Computed values

According to optB86b-vdW, fcc Ir has a single-crystal elastic constant C33 of 610 GPa, a single-crystal elastic constant C44 of 267 GPa and a single-crystal elastic constant C66 of 267 GPa. When it is measured, the C44 is 270 GPa (0 K). At the vdW-DF3-opt2 level, rutile MnF2 (space group P42/mnm) shows a single-crystal elastic constant C33 of 158 GPa, a single-crystal elastic constant C44 of 25.8 GPa and a single-crystal elastic constant C66 of 66.6 GPa. Experiment gives it a C33 of 162.8 GPa (rutile, single crystal, ultrasonic light diffraction), a C44 of 30 GPa (rutile, single crystal, ultrasonic light diffraction) and a C66 of 69.7 GPa (295 K, average of earlier room-temperature measurements). At the rev-vdW-DF2 level, orthorhombic BaV2O6·H2O (space group P212121, no. 19) shows a single-crystal elastic constant C33 of 35.5 GPa, a single-crystal elastic constant C44 of 15.2 GPa and a single-crystal elastic constant C66 of 26.3 GPa. According to r2SCAN meta-GGA, TiOCl (space group Pmmn) has a single-crystal elastic constant C33 of 17.5 GPa, a single-crystal elastic constant C44 of 6.3 GPa and a single-crystal elastic constant C66 of 48.4 GPa. At the rev-vdW-DF2 level, hexagonal NiS shows a single-crystal elastic constant C33 of 217 GPa, a single-crystal elastic constant C44 of 9.1 GPa and a single-crystal elastic constant C66 of 19.1 GPa. According to r²SCAN+rVV10, cubic Ca4Al6WO16 (space group I-43m, no. 217) has a single-crystal elastic constant C33 of 114 GPa, a single-crystal elastic constant C44 of 56.3 GPa and a single-crystal elastic constant C66 of 56.3 GPa. At the HSE06 hybrid DFT level, half-Heusler TiCoSb shows a single-crystal elastic constant C33 of 305 GPa, a single-crystal elastic constant C44 of 77.3 GPa and a single-crystal elastic constant C66 of 77.3 GPa. According to r²SCAN+rVV10, monoclinic BeAlSiO4(OH) (space group P21/c, no. 14) has a single-crystal elastic constant C33 of 329 GPa, a single-crystal elastic constant C44 of 110 GPa and a single-crystal elastic constant C66 of 82.6 GPa. At the DFT-LDA level, cubic In2O3 shows a single-crystal elastic constant C33 of 257 GPa, a single-crystal elastic constant C44 of 64.7 GPa and a single-crystal elastic constant C66 of 64.7 GPa. According to BEEF-vdW, beryl (Be3Al2Si6O18) has a single-crystal elastic constant C33 of 264 GPa, a single-crystal elastic constant C44 of 60.9 GPa and a single-crystal elastic constant C66 of 83.0 GPa. As measured, it has a C33 of 265 GPa (beryl, single crystal, 298 K, sea green beryl), a C44 of 65.3 GPa (beryl, single crystal, 298 K) and a C66 of 86.6 GPa (beryl, single crystal, bending and twisting rods). At the rev-vdW-DF2 level, cadmoselite (CdSe) shows a single-crystal elastic constant C33 of 76.5 GPa, a single-crystal elastic constant C44 of 11.5 GPa and a single-crystal elastic constant C66 of 12.7 GPa. In the lab, CdSe (P63mc) shows a C33 of 83.6 GPa (hexagonal), a C44 of 13.4 GPa and a C66 of 14.3 GPa (hexagonal, 298 K, ultrasound). According to revPBE+D3, hexagonal close-packed Tm has a single-crystal elastic constant C33 of 97.0 GPa, a single-crystal elastic constant C44 of 32.2 GPa and a single-crystal elastic constant C66 of 32.4 GPa. Experiment gives it a C33 of 81.5 GPa (ultrasonic velocities at room temperature) and a C44 of 28.2 GPa (ultrasonic velocities at room temperature). According to r²SCAN+D3, γ-Sn3N4 has a single-crystal elastic constant C33 of 288 GPa, a single-crystal elastic constant C44 of 143 GPa and a single-crystal elastic constant C66 of 143 GPa. At the PBE0 level, NaTl-type LiIn shows a single-crystal elastic constant C33 of 53.5 GPa, a single-crystal elastic constant C44 of 42.9 GPa and a single-crystal elastic constant C66 of 42.9 GPa. Experimentally, it has a C44 of 26.66 GPa (single crystal, 293 K, ultrasonic). At the SCAN level, BGO (Bi4Ge3O12) shows a single-crystal elastic constant C33 of 125 GPa, a single-crystal elastic constant C44 of 43.8 GPa and a single-crystal elastic constant C66 of 43.8 GPa. When Bi4Ge3O12 (I-43d) is measured, the C44 is 43.6 GPa (single crystal, 298 K). According to BLYP, AlTi4N3 MAX phase has a single-crystal elastic constant C33 of 334 GPa, a single-crystal elastic constant C44 of 139 GPa and a single-crystal elastic constant C66 of 140 GPa.